- RbAuCl4 (space group C2/c, #15): rMS-RPBEl calculated largest gap near E_F 2.287 eV, calculated energy gap between occupied and unoccupied states 2.287 eV [experimental value: optical gap 2.37 eV (layered ABX4 type, monoclinic, powder absorption spectroscopy)]
- HgZn4S3Se2(100) (space group Imm2, #44), 5.9 Å thick film: LDA γ_surf 0.57 J/m2
- AlSb (space group P42/mnm, #136): GGA-PBEsol hole effective mass (harmonic mean over directions) 0.317 m0 [experimental value: AlSb (F-43m): hole mass 0.39 m_e]
- CrOCl, substitutional N on the O site (N(O)) in a sheet, 25% N substitution: LAK (remark: doubtful) electron affinity (EA) 6.79 eV
- Ti2Pt3 (space group Cmcm), (001) surface, 6.9 Å film: r2SCAN+SOC D(E) averaged from about 0.2 eV below to about 0.2 eV above E_F 0.639 states/eV per atom
- Hf2PtGa2(001) (space group C2/m, #12), 8.6 Å thick film: r²SCAN D(E) averaged from about 0.2 eV below to about 0.2 eV above E_F 0.525 states/eV per atom
- Ba2CuBiO6 (space group I4/mmm, #139), neutral vacancy on the Cu sublattice (V(Cu)), 40-atom cell, chemical potentials of the pure elements: MACE-MPA-0 (machine-learned potential) (remark: doubtful: it relaxed to a cell whose proportions differ from the given one's by over 8%) defect formation enthalpy ΔH_f 3.45 eV
- KAuTe2 (space group P4/mbm), (100) surface, 8.0 Å film: revTPSS ionization potential 5.38 eV
- CaGa2As2O7 (space group R32): r2SCAN+D3(BJ) direction-averaged optical dielectric constant 3.200, zero-frequency electronic refractive index (directional average) 1.789
- ZrSSe (space group Pmn21, #31), isolated sheet, layer count 2: r2SCAN+D3(BJ) calculated bandgap energy 1.03 eV [experimental value: ZrSSe (P-3m1): band gap 1.46 eV (single crystal, n-type, approximate)]
- Zn2OS (space group I-42d, #122): HSE12 conduction-band effective mass 0.21 m0
- SrRuSi3 (space group I4mm): PET-OMAD-S (machine-learned potential) C44 49.84 GPa, VRH Poisson's ratio 0.325
- L12 CrCo3 (space group Pm-3m, #221): r2SCAN+rVV10 (remark: doubtful: the cells may be in different spin or electronic states, so their differences needn't come from the stated change) net spin moment 1.14 μB per atom
- PrCu2Ge2 (space group I4/mmm, #139): PBEsol+U V/N 17.2 Å^3/atom
- MgAg3In3 (space group R-3, #148): r2SCAN+SOC D(E) averaged from about 0.4 eV below to about 0.4 eV above E_F 0.256 states/eV per atom
- Ag3Te (space group I4/mmm, #139): PET-OMAD-S (machine-learned potential) V/N 19.3 Å^3/atom
- Cr2Ag2SbS6(010) (space group C2/m, #12), 10.7 Å thick film: HISS net spin moment 0.45 μB per atom
- LaRh2Si2N(100) (space group I4/mmm, #139), 4.0 Å thick film: r²SCAN electron work function 4.15 eV
- AlNbO4(001) (space group P2/c, #13), 12.2 Å thick film: HSE03 ionization potential 7.61 eV
- Ti2MoP2 (space group P4/mbm, #127): LDA V/N 13.6 Å^3/atom
- tetragonal rutile VO2: HSE D(E) averaged from about 0.4 eV below to about 0.4 eV above E_F 0.029 states/eV per atom, spin polarization near the Fermi level 99.91 %, largest local magnetic moment (spin contribution) 0.891 μB
- Na2PdCl6 (space group R-3, #148), isolated sheet, layer count 1: TASK electron affinity (EA) 6.03 eV
- IrSb2 (space group P21/c), (010) surface, 13.1 Å film: LDA (remark: doubtful) electron work function 4.80 eV
- D0a Cu3Al, substitutional Ga on the Cu site (Ga(Cu)) (site 1 of 2), 1/24 substitution: r²SCAN D(E) averaged from about 0.4 eV below to about 0.4 eV above E_F 0.287 states/eV per atom